Calculated properties

rock-salt lanthanum monosulfide (space group Fm3̄m) by DFT (PBEsol) → cell volume per atom 24.5 Å^3/atom [lab value: volume = 24.24 Å³/atom (diffraction)]
NiPd (space group R3̄m) by PET-OMat-S (machine-learned potential) → cell volume per atom 13.2 Å^3/atom
Mg₂CdSe₂Te (space group Cmc2₁), -3% strain applied along the [100] axis by r2SCAN meta-GGA → cell volume per atom 28.9 Å^3/atom
SrPdCu₄ (space group P6̄m2) by HSE06 hybrid DFT → cell volume per atom 16.8 Å^3/atom
WTi₂C₃ (space group Cm) by r²SCAN+SOC → cell volume per atom 10.6 Å^3/atom
AlInGa₂N₂As₂ (space group Pm) by DFT (PBEsol) → cell volume per atom 17.2 Å^3/atom
Cd₂HgMgSSe₃ (space group Pm) by PET-OMat-S (machine-learned potential) → cell volume per atom 28.3 Å^3/atom
MgAl₅ (space group P6̄m2) by PBEsol+D3 → cell volume per atom 16.8 Å^3/atom
MgPt₂Si₂ (space group C2/m) by PET-OMAD-S (machine-learned potential) → cell volume per atom 16.3 Å^3/atom
CdHg2Zn2O5 (space group R3m) by DFT (PBEsol) → cell volume per atom 14.7 Å^3/atom
ZnCd5S2Te4 (space group P3m1) by r2SCAN meta-GGA → cell volume per atom 30.7 Å^3/atom
LiLuC₂O₆ (space group R3̄), +2.4% strain applied along the [0001] axis by r²SCAN+D4 → cell volume per atom 10.5 Å^3/atom
TiSe (titanium monoselenide) (space group P6₃/mmc), +0.5% strain applied along the [0001] axis by HSE06 hybrid DFT → cell volume per atom 16.7 Å^3/atom [lab value: unstrained TiSe (P63/mmc): volume = 17.06 Å³/atom (diffraction)]
ZrNi4Sn (space group F-43m) by r2SCAN meta-GGA → cell volume per atom 13.5 Å^3/atom
chalcopyrite MgSiSb₂ by r²SCAN+rVV10 → cell volume per atom 29.9 Å^3/atom
Ga₂Al₂AsP₂Sb (space group Cmm2) by r2SCAN meta-GGA → cell volume per atom 23.0 Å^3/atom
SiSe₂ (silicon diselenide) (space group P4₂/mnm) by r2SCAN meta-GGA → cell volume per atom 22.1 Å^3/atom [lab value: SiSe2 (Ibam): volume = 28.28 Å³/atom (diffraction)]
NbPdGeSi (space group Pmn2₁) by PET-OMat-S (machine-learned potential) → cell volume per atom 16.7 Å^3/atom
MnSnF₆ (space group P1̄) by r2SCAN meta-GGA (remark: not the ground state) → cell volume per atom 14.5 Å^3/atom [lab value: MnSnF6 (R-3): volume = 14.93 Å³/atom (diffraction)]
AlMo7 (space group P4/mmm) by SCAN+rVV10 → cell volume per atom 15.4 Å^3/atom
ScAuPtZn (space group F4̄3m) by DFT-LDA → cell volume per atom 15.8 Å^3/atom
Ca₃Zn (space group Pm3̄m) by r²SCAN+SOC → cell volume per atom 32.5 Å^3/atom
BaMgPH (space group P6₃mc), under biaxial strain of -2% in the (0001) plane by HSE06 hybrid DFT → cell volume per atom 22.4 Å^3/atom
La₂W₄Pb₂SiGeC₂ (space group I4mm) by r2SCAN meta-GGA → cell volume per atom 18.6 Å^3/atom